First-principles data

crystal	space group	theory	volume [Å³ per atom]	measured
CsCuIn2S4	P-4m2	r2SCAN+rVV10	25	-
caesium oxide	Fm-3m	DFT (r2SCAN)	31	Cs2O (R-3m): volume = 33.10 Å³/atom (diffraction)
Sn6SiO8	F-43m	hybrid DFT (HSE06)	19	Sn6SiO8 (P63mc): volume = 18.77 Å³/atom (diffraction)
Zr2AsTe2	R-3m	vdW-DF-cx	25	-
La9Zn	P4/mmm	DFT (r2SCAN)	35	-
Ga2BiAs	P-4m2	r2SCAN+rVV10	27	-
ordered Na0.5Li1.5S	P4/nmm	r2SCAN+rVV10	16	-
Fe2NiRh	I4/mmm	DFT (r2SCAN)	12	-